Computed values

- cobalt antimonate (No. 162): r2SCAN+U largest local moment 2.69 μB, saturation magnetization 0.00 T, lowest energy among non-FM spin configurations, referenced to FM -5 meV per magnetic atom [experimental value: CoSb2O6 (P42/mnm): ordered moment = 3.3 μB (for Co, give or take 0.2, extrapolated to 0 K, by neutron diffraction)]
- BaPd2S4 (100) surface (No. 11): r2SCAN+rVV10 surface energy γ 0.9 J m⁻²
- TiZnAl2 (No. 123): DFT (r2SCAN) electrical resistivity of a square nanowire 8 nm wide at room temperature (r2SCAN) 22.6 μΩ-cm
- Sc3AsSe2 (No. 164): linear response in r2SCAN electron-phonon coupling parameter λel-ph 0.49
- Nb3NiSi3 (113) surface (No. 12), spin-paired calculation: DFT (r2SCAN) surface energy γ 2.0 J m⁻²
- RuBe2 (P63/mmc): DFT (r2SCAN) theoretical density 6.95 g/cc, formation energy with respect to competing phases 90 meV per atom, cohesive energy 4.97 eV atom⁻¹, total DOS at the Fermi energy 0.60 per eV per atom
- zirconium carbosulfide MAX phase (0001) surface: DFT (r2SCAN) work function Φ 5.1 eV
- B20 RuGe: evGW0 computed VBM–CBM gap 0.3 eV [experimental value: band gap = 0.15 eV (B20 cubic, ceramic, electrical resistivity)]
- Cd4GeSe6 (Cc): r2SCAN+rVV10 theoretical density 5.69 g/cc, formation energy with respect to competing phases 1 meV per atom, cohesive energy 2.94 eV atom⁻¹ [experimental value: density = 5.57 g/cm³ (monoclinic, directly measured density)]
- YSc3Ni4 (No. 166): DFT (r2SCAN) shear modulus of elasticity 35 GPa, Young modulus 94 GPa
- CsCl-type MgPd (221) surface: DFT (r2SCAN) surface energy γ 1.4 J m⁻²
- Cu3SbS3 (No. 19): an optimally tuned hybrid (PBE-based) SR exact-exchange weight from optimal tuning 25.5 %, spread of the Wannier function used for tuning 0.80 Å²
- Li2VSiO5 (P4/nmm): r2SCAN+U theoretical density 3.21 g/cc, formation energy with respect to competing phases -5 meV per atom
- Zn3BeTe4 (No. 121), temperature: 900, bands: hse06, carriers: holes, doping: 19: perturbation theory (r2SCAN) electronic dielectric constant supplied to AMSET 7.6
- Sc5Ge2Bi2 (No. 64): DFT (r2SCAN) V/N 23 Å³/atom
- WRh2Zn (No. 225): DFT (r2SCAN) majority-minus-minority spin polarisation of the current 4 %, smallest unscreened plasma frequency for any polarisation direction 3.79 eV, maximum plasma frequency over all directions 3.79 eV, resistivity × mean free path (ρλ) 10.1 10⁻¹⁶ Ω m², best-axis ρλ product 10.1 10⁻¹⁶ Ω m², ρλ along the worst axis 10.1 10⁻¹⁶ Ω m²
- SnSi7 (No. 215), wavelength: 580, thickness: 600, diameter: 10, bias: 0.5, gap: HSE06, bands: semilocal, shift: 0.28: a photodiode's simulation (drift-diffusion from r2SCAN+rVV10 and HSE06, with an input set by hand) (remark: with an input set by hand) bandwidth (BW) as a photodiode 74.31 GHz, QE at 580 nm 52 %, bandwidth-efficiency product 38.36 GHz, saturation photocurrent density 13641.5 A/cm²
- Sc2HfSe4 (No. 12): DFT (r2SCAN) formation energy -1.7 eV atom⁻¹
- potassium hexafluoroyttrate (No. 14): r2SCAN0 formation energy -3.6 eV atom⁻¹
- Nb3O (R-3c), (11-23) surface: DFT (r2SCAN) surface energy γ 1.8 J m⁻²
- ErIrGe2 (Immm): DFT (r2SCAN) theoretical density 11.26 g/cc, formation energy with respect to competing phases -19 meV per atom, total DOS at the Fermi energy 0.29 per eV per atom
- VO2 (C2): r2SCAN+U computed minimum direct band gap 0.64 eV
- Tb3AlS6 (Cmc21), temperature: 300: Boltzmann equation in the hybrid HSE06 orientationally averaged κph at room temperature from the BTE with HSE06 force constants 3.05 W/m-K, lowest directional lattice thermal conductivity at room temperature from the Boltzmann transport equation with HSE06 2.38 W/m-K, κL anisotropy (max/min) at room temperature from the HSE06 phonon BTE 1.49, mode-averaged relative phonon linewidth ⟨Γ/ω⟩ (HSE06 + BTE, 300 K) 1.77 %, off-diagonal share of the lattice thermal conductivity at room temperature in an HSE06 BTE calculation 5.98 %
- CaHf2P3 (No. 164): DFT (r2SCAN) theoretical density 6.86 g/cc, formation energy with respect to competing phases -1 meV per atom, cohesive energy 5.61 eV atom⁻¹, total DOS at the Fermi energy 0.23 per eV per atom